First-principles data

crystal & space group & case & expt. & method & remark & result \\
\hline
Ba2ZrTiO6 & P4mm, No. 99 & under biaxial strain of -2% in the (001) plane & - & GGA-PBE & - & mean atomic volume 14 Å3/atom \\
InB3N4 & C2/m, No. 12 & - & - & rev-vdW-DF2 & - & formation enthalpy -0.6 eV/atom \\
Mg2AsH & P4/mmm & - & - & r²SCAN & - & calculated energy gap 0.0 eV \\
Al2TeSe & R3m, No. 160 & - & - & DFT-LDA & - & conduction-band effective mass 0.36 m₀ \\
Ta3Zr2N5 & R-3m, No. 166 & - & - & MACE-MPA-0 (machine-learned potential) & - & mean atomic volume 11 Å3/atom \\
PbSiP2 & P3m1, No. 156 & under biaxial strain of -1% in the (0001) plane & - & PBE+D3(BJ) & - & mean atomic volume 25 Å3/atom \\
K2ZrWO6 & P4/mmm, No. 123 & - & - & GGA-PBE & - & density of states within about 0.2 eV of the Fermi energy 0.093 states/eV per atom \\
Ni9HgTl2 & I4mm & - & - & GGA-PBE & - & calculated k-mesh bandgap (can be wider than the actual bandgap, values under 0.1 eV given as 0) 0.00 eV \\
NaLaSn2O6 & I-42m, No. 121 & - & - & GGA-PBEsol & - & calculated Eg^dir 1.993 eV \\
GeSi7C8 & R3m, No. 160 & under biaxial strain of -0.8% in the (0001) plane & - & PET-OMat-S (machine-learned potential) & - & ΔE vs. the undeformed cell 2.392 meV atom⁻¹; average in-plane normal stress (+ tensile, − compressive) -4.554 GPa \\
B1 MgSe & - & - & bulk modulus 62.8 GPa (powder, energy-dispersive X-ray diffraction under pressure) & PET-MAD-S 1.6 (machine-learned potential) & - & incompressibility 66 GPa \\
SnSiC2 & P63mc, No. 186 & under biaxial strain of -2.4% in the (0001) plane & - & GGA-PBE & - & ΔE vs. the undeformed cell 20.07 meV atom⁻¹; average in-plane normal stress (+ tensile, − compressive) -10.40 GPa \\
ThCu2Sn2 & P4/nmm & +1% biaxial strain in the (001) plane & - & r²SCAN & - & calculated energy gap 0.0 eV \\
BaPbHfZrO6 & Pmmm, No. 47 & - & - & MACE-MPA-0 (machine-learned potential) & without LO-TO splitting & highest-frequency Γ mode without LO–TO splitting 747 cm-1 \\
CuPt-ordered Ga2PAs & - & - & - & r²SCAN+D3(BJ) & - & mean atomic volume 21 Å3/atom \\
Zn2STe & R3m & - & - & DFT-LDA & - & elastic constant C33 125.4 GPa; elastic constant C44 25.46 GPa; isotropic Poisson ratio (VRH) 0.303; polycrystalline longitudinal elastic wave velocity vl 4.479 km s⁻¹; transverse wave speed cT in a polycrystalline solid 2.382 km s⁻¹; Debye characteristic temperature from elastic data 279.0 K \\
Zr5VC4 & P-3m1, No. 164 & constrained to the Ti5VC4 lattice & - & GGA-PBEsol & - & density of states within about 0.2 eV of the Fermi energy 0.280 states/eV per atom \\
Zr2N2O & P1 & - & - & GGA-PBE & - & lattice constant a 5.487 Å; lattice parameter b 5.542 Å; c-axis length 10.26 Å; density 5.783 g/cm^3; average nearest-neighbour interatomic distance 2.089 Å; shortest Zr nearest-neighbour distance 2.045 Å \\
wurtzite MgTe & - & under biaxial strain of -1.5% in the (0001) plane & - & optB88-vdW & - & conduction-band effective mass 0.18 m₀ \\
Na3Li3As2 & P3m1, No. 156 & - & - & revPBE & - & calculated Eg^dir 0.730 eV \\
cubic CoSe2 & - & - & volume 16.76 Å³/atom (diffraction) & PET-OMat-S (machine-learned potential) & - & mean atomic volume 17 Å3/atom \\
Ga3TeSe2 & Cm & -3.6% biaxial strain in the (001) plane & - & PBE+D3(BJ) & - & conduction-band effective mass 0.25 m₀ \\
α-quartz SiO2 & P3221, No. 154 & - & volume 12.62 Å³/atom (diffraction) & PET-OMat-S (machine-learned potential) & - & mean atomic volume 13 Å3/atom \\
SnZnO2 & P4mm, No. 99 & at 1.5 GPa & - & PBE+D3(BJ) & - & mean atomic volume 16 Å3/atom \\